the Ge2Si(001) surface (space group P2/m) (9.7 Å film, hydrogen-capped) was studied in vdW-DF3-opt2, where its E_vac − E_CBM equals 4.0 eV. Within WC, the (11-20) surface of Ga5PAs3Sb (space group R3m) (6.1 Å film) is found to have an E_vac − E_CBM of 4.7 eV. Li2YLuF8 (space group I-4) was studied in PET-MAD-S 1.6+D3(BJ) (machine-learned potential), where its enthalpy of formation equals -4.1 eV/atom. Cd substituting for In (site 1 of 2) in Ag2In (space group P-62m) (16.7% Cd) was studied in OFR2 (remark: doubtful: the k-mesh, or the interpolation on it, may be too coarse), where its D(E) averaged from about 0.4 eV below to about 0.4 eV above E_F equals 0.235 states/eV per atom. Within HSE06, the SrP2(001) surface (space group P21/c) (8.9 Å film) (remark: doubtful: the cells may differ in a second way, such as a distortion that only some of them made, so their differences needn't come from the stated change) is found to have a calculated lowest direct bandgap of 0.929 eV. When bulk SrP2 (P21/c) is measured, the smallest direct gap is 1.5 eV (UV-vis spectroscopy). Within vdW-DF-cx, W3MoS6Se2 (space group Imm2) is found to have a calculated max. energy gap near E_F of 0.812 eV and a calculated HOMO-LUMO gap of 0.812 eV. Within MS-PBEl, V4GaPb (space group P4/mmm) is found to have an atomic volume of 15 A^3/atom. Within SevenNet-0 (machine-learned potential), Sr4In3AuN4 (space group I4mm) is found to have a transverse sound velocity v_t of the polycrystalline aggregate of 1.992 km s⁻¹ and a Debye temperature from elastic constants of 242.3 K.